Computed values

DFT (PBEsol) run on AlB2-type ZrB2 (No. 191) finished: C33 = 450.6 GPa, C44 = 263.7 GPa, highest Γ-point phonon frequency of the simulation cell = 782.8 cm^-1, polycrystalline Poisson's ratio ν (Hill average) = 0.135, longitudinal wave speed cL in a polycrystal = 9.623 km s⁻¹, shear sound speed (polycrystalline) = 6.253 km s⁻¹; vs expt.: C33 436.1 GPa (single crystal, 300 K), C44 247.5 GPa (single crystal, 300 K), Poisson's ratio 0.144 (298 K)
DFT (r2SCAN) run on TaWAl6 (No. 65) finished: lowest optical-branch frequency at the BZ center (negative for an imaginary mode) = 82.75 cm^-1, total EPC strength λ = 0.542, electron MFP at 300 K = 5.945 nm